First-principles data

Calculations on BaMgAsBr (P4/nmm) with vdW-DF3-opt1 (remark: without LO-TO splitting) yield an ω_max(Γ) of 267 cm^-1.

Measurements on AlPO4 (P3221) find a volume of 12.88 Å³/atom (298 K, diffraction). Calculations on cristobalite-type AlPO₄ (I4̄) with r²SCAN yield a V/N of 15.5 Å³/atom.

With PBEsol, we obtain for HgZn₂S₃ (Cm) a V/N of 21.1 Å³/atom.

Calculations on W₃Te₅O (Cm) with r²SCAN+rVV10 yield a D_calc of 9.166 g/cm3, a ⟨d_NN⟩ of 2.429 Å, an a of 5.901 Å, a lattice constant b of 10.21 Å, a lattice parameter c of 7.454 Å and a conventional unit cell angle β of 103.4 degrees.

With rSCAN, we obtain for Ti3Sb (Pm-3m) an electronic density of states near the Fermi level (within about 0.2 eV) of 1.343 states/eV per atom and a ⟨v_F⟩ of 2.149 10⁵ m/s.

With r²SCAN+rVV10, we obtain for YCrF₆ (R3̄) (ε_biax = -4.5% in the (0001) plane) a highest spin moment of any atom of 2.547 μB, an E_strain of -11.56 meV per atom and an avg. in-plane stress (+ = tension) of 0.855 GPa.

With PET-OMAD-S (machine-learned potential), we obtain for SrCaAgP (F-43m) a formation energy from the elements of -0.65 eV/atom.

With r²SCAN+D4, we obtain for CdSiN₂ (I4̄2d) a V/N of 11.7 Å³/atom.

With HSE06, we obtain for CaHfN₂ (P4/nmm) a V/N of 15.7 Å³/atom.

With HSE06, we obtain for Mo₂IrRh (P4/mmm) an electronic density of states near the Fermi level (within about 0.2 eV) of 0.394 states/eV per atom, a ⟨v_F⟩ of 8.827 10⁵ m/s, a Hill-averaged shear modulus G_H of 192.0 GPa, a VRH-averaged elastic modulus E of 482.3 GPa, an elastic stiffness constant C11 of 486.3 GPa and an elastic stiffness constant C12 of 287.7 GPa.

With PET-OMat-S (machine-learned potential), we obtain for Mo₃Pt (P2/m) (remark: without LO-TO splitting) an ω_max(Γ) of 219 cm^-1.

With PBEsol, we obtain for YPt₂Al (P6₃/mmc) a B_0 of 142 GPa.

With rSCAN, we obtain for VCo₃S₄ (P4̄3m) a V/N of 16.5 Å³/atom.

With PET-MAD-S 1.6 (machine-learned potential), we obtain for BaSnS₂ (Pm) (remark: without LO-TO splitting) an ω_max(Γ) of 286 cm^-1.

Experimentally, ZnO0.5S0.5 (alloy) has a band gap of 2.6 eV (films by pulsed laser deposition and ALD). With r²SCAN, we obtain for Zn₂OS (I4̄2d) (ε_biax = -1.2% in the (100) plane) a calculated E_g of 1.73 eV.

With PET-OMat-S+D3(BJ) (machine-learned potential), we obtain for BiInSb₂S₆ (Cm) (at p = 4 GPa) (remark: without LO-TO splitting) an ω_max(Γ) of 305 cm^-1.